{"compound": "BaPt2O4", "space_group": "P-1", "system": "no spin", "method": "r²SCAN", "volume [Å³/atom]": 14.4}
{"compound": "hexagonal Na2Sc6Hf3N6", "space_group": "P63/mmc", "method": "r2SCAN+rVV10", "volume [Å³/atom]": 15.6}
{"compound": "orthorhombic selenious anhydride", "space_group": "P212121", "experimental value": "SeO2 (P42/mbc): volume 14.58 Å³/atom (139 K, diffraction)", "method": "r2SCAN+rVV10", "volume [Å³/atom]": 15.3}
{"compound": "orthorhombic anhydrous calcium sulfate", "space_group": "Cmcm", "experimental value": "volume 12.71 Å³/atom (diffraction)", "method": "r²SCAN", "volume [Å³/atom]": 13.8}
{"compound": "monoclinic AgGa15O16F16", "space_group": "P2", "method": "r2SCAN+rVV10", "volume [Å³/atom]": 10.7}
{"compound": "tetragonal NbCrC", "space_group": "P4/nmm", "method": "r²SCAN", "volume [Å³/atom]": 12.1}
{"compound": "monoclinic FeB3", "space_group": "P21/m", "method": "r²SCAN", "volume [Å³/atom]": 7.3}
{"compound": "Ag2Co2Te5Se", "space_group": "Pmmn", "method": "r²SCAN", "volume [Å³/atom]": 24.3}
{"compound": "tetragonal Ti5C4N", "space_group": "I4/m", "method": "r²SCAN", "volume [Å³/atom]": 10.0}
{"compound": "hexagonal KNbO2", "space_group": "P63/mmc", "method": "r2SCAN+rVV10", "volume [Å³/atom]": 12.5}
{"compound": "LiAu7", "space_group": "I4/mmm", "method": "r²SCAN", "volume [Å³/atom]": 17.0}
{"compound": "orthorhombic CaPb2MgO6", "space_group": "Pmn21", "method": "r²SCAN", "volume [Å³/atom]": 12.9}
{"compound": "CsY3Zr5N9", "space_group": "P3m1", "method": "r2SCAN+rVV10", "volume [Å³/atom]": 13.9}
{"compound": "trigonal Li2PbTe2", "space_group": "P-3m1", "method": "r²SCAN", "volume [Å³/atom]": 28.2}
{"compound": "hexagonal AcPtSn", "space_group": "P-62m", "method": "r²SCAN", "volume [Å³/atom]": 25.8}
{"compound": "tetragonal AlTi3O8", "space_group": "P-4m2", "method": "r2SCAN+U", "volume [Å³/atom]": 11.2}
{"compound": "cubic NaBa12Ag6", "space_group": "Im-3", "method": "r²SCAN", "volume [Å³/atom]": 46.8}
{"compound": "rhombohedral CuZrNS", "space_group": "R-3m", "method": "r²SCAN", "volume [Å³/atom]": 14.2}
{"compound": "PbCd2S3", "space_group": "P-3m1", "method": "r²SCAN", "volume [Å³/atom]": 22.2}
{"compound": "tetragonal PbGeO4", "space_group": "I41/a", "method": "r²SCAN", "volume [Å³/atom]": 11.3}
{"compound": "Cs6OTe", "space_group": "R-3m", "method": "r2SCAN+rVV10", "volume [Å³/atom]": 55.5}
{"compound": "hexagonal ErCd2", "space_group": "P6/mmm", "method": "r²SCAN", "volume [Å³/atom]": 23.5}
{"compound": "tetragonal Ag4PbMg13In2Te20", "space_group": "I-4", "method": "r2SCAN+rVV10", "volume [Å³/atom]": 33.5}
{"compound": "tetragonal Sc2As", "space_group": "P4/nmm", "method": "r²SCAN", "volume [Å³/atom]": 19.9}